Simulation summary

At the r²SCAN level, Pt2AgCu4 (R3m) shows a formation energy of -0.06 eV/atom.
At the r²SCAN level, Ba2Hg2PBiO (#8) (remark: doubtful: the cells may differ in a second way, such as a distortion that only some of them made, so their differences needn't come from the stated change) shows a volume of 29.6 Å³/atom.
At the PET-MAD-S 1.6+D3(BJ) (machine-learned potential) level, InGeTe3 (#148) (under biaxial strain of -1.5% in the (0001) plane) shows an energy relative to the unstrained cell of 3.789 meV/atom and a mean in-plane stress, positive in tension of -1.332 GPa.
At the r²SCAN level, wurtzite CdS (uniaxially strained by +1% along [1-100]) shows a volume of 25.5 Å³/atom. As measured, unstrained CdS (P63mc) has a volume of 25.12 Å³/atom (diffraction).
According to r²SCAN, MoAl2SbO8 (Cmmm) (remark: not the ground state) has a mean electron effective mass of 1.77 m_e.
At the PBEsol level, the Ru-Ni-Al compound Ru2NiAl (#123) shows an elastic constant C13 of 206.9 GPa, an elastic constant C33 of 333.5 GPa, an elastic constant C44 of 177.9 GPa, a Poisson's ratio (Hill average) of 0.291, a longitudinal speed of sound in a polycrystal of 6.562 km/s and a transverse speed of sound in a polycrystal of 3.562 km/s.
According to PBEsol, L10 CoPt ([100]–[001] shear strain: +3.38%) has a net magnetic moment of 1.08 μB/atom. Measurements on unstrained CoPt (P4/mmm) find a net moment of 1.2 μB/atom.
At the Stillinger-Weber (force field) level, ordered Hg0.25Zn0.75S (#160) shows a shear modulus (Hill average) of 25.28 GPa, a Young's modulus (Hill average) of 68.83 GPa, an elastic constant C11 of 119.7 GPa, an elastic constant C12 of 63.24 GPa, an elastic constant C13 of 63.56 GPa and an elastic constant C33 of 123.8 GPa.
According to PBEsol, the potassium manganese bromide KMn2Br7 (#65) (remark: not the ground state) has a volume of 30.3 Å³/atom.
According to v2-sregTM, the Ta-Pd-In compound TaPd2In (#123) has a density of states within about 0.2 eV of the Fermi level of 0.764 states/eV per atom and a mean Fermi velocity of 3.356 10⁵ m/s.
At the r²SCAN level, TaMoV2GeSi (#6) (with the lattice vectors of ZrTaV2GeSi) shows a density of states within about 0.4 eV of the Fermi level of 0.658 states/eV per atom.
According to r²SCAN+D4+SOC, C2H12Ga2N2 (#14) (remark: doubtful) has a hole mass (harmonic mean over directions) of 2.359 m_e.
At the r²SCAN level, the Cd-Sc-Pd-Ni compound CdScPdNi (#216) shows a lattice constant a of 6.381 Å, a density of 8.246 g/cm³ and a mean distance to the nearest neighbour of 2.763 Å.
According to HSE06, the plutonium ruthenium boride PuRuB4 (#65) (uniaxially strained by +3% along [010]) (remark: not the ground state) has a computed band gap of 0.00 eV.
At the r²SCAN+D3(BJ) level, RnF3 (#14) (with the lattice vectors of XeF3) shows a mean distance to the nearest neighbour of 2.060 Å and a mean distance from the Rn site to its first shell of neighbours of 2.058 Å.
At the HSE06 level, ordered Mg0.5Hg0.25Zn0.25Se0.25Te0.75 (#38) shows a formation energy of -0.80 eV/atom.
According to r²SCAN, K2TeBr4I2 (#12) has a volume of 37.9 Å³/atom.
According to MS-PBEl, the Cr-Ru-Rh compound CrRu2Rh6 (#12) (under biaxial strain of +1.2% in the (001) plane) has a density of states within about 0.2 eV of the Fermi level of 1.081 states/eV per atom.
According to PBEsol, the Co-Ir-Ni compound Co2Ir6Ni (#69) has a net magnetic moment of 0.32 μB/atom.
According to HSE06, Ga2B2P3Sb (R3m) (+4.5% biaxial strain in the (0001) plane) has a mean electron effective mass of 0.20 m_e.
According to PET-MAD-S 1.6 (machine-learned potential), the Sr-Li-Bi compound SrLiBi (#187) (remark: without LO-TO splitting) has a highest zone-center phonon frequency of 350 cm-1.
At the SOGGA level, TaCr2Co5 (Cmmm) shows a volume of 11.1 Å³/atom.
At the r²SCAN level, the Zr-Cu compound Zr5Cu3 (#123) (+1.5% equibiaxial strain in (001), other strain components zero) shows a density of states within about 0.2 eV of the Fermi level of 0.840 states/eV per atom, an energy relative to the unstrained cell of 6.060 meV/atom and a mean in-plane stress, positive in tension of 3.486 GPa.
According to LDA, the hafnium indium nitride Hf2InN (#194) (remark: doubtful: it includes the strain energy of another functional's geometry) has a formation energy of -1.39 eV/atom.
At the SOGGA level, the Ag-In-Bi compound Ag2InBi3 (#38) (remark: doubtful: it includes the strain energy of another functional's geometry) shows a formation energy of 0.09 eV/atom.
At the PBEsol level, Ti5TeS3 (#8) shows a density of states within about 0.2 eV of the Fermi level of 0.728 states/eV per atom.
At the PBEsol level, PbCd3S3Se (#160) (at 2 GPa) shows a volume of 26.8 Å³/atom.
At the HSE06 level, Cu3SbSe4 (#38) shows a computed band gap of 0.00 eV. When Cu3SbSe4 (I-42m) is measured, the band gap is 0.31 eV.
At the r²SCAN level, the Sc-Co-Ni compound Sc4CoNi3 (#25) (remark: doubtful: it includes the strain energy of another functional's geometry) shows a formation energy of -0.36 eV/atom.
According to PBEsol, Nb4W2CoCu (R-3m) has a volume of 15.6 Å³/atom.
According to PBEsol, the tin arsenide Sn3As4 (#215) (remark: without LO-TO splitting) has a highest zone-center phonon frequency of 220 cm-1.
According to r²SCAN, fergusonite LuTaO4 (#15) has a hole mass (harmonic mean over directions) of 1.822 m_e.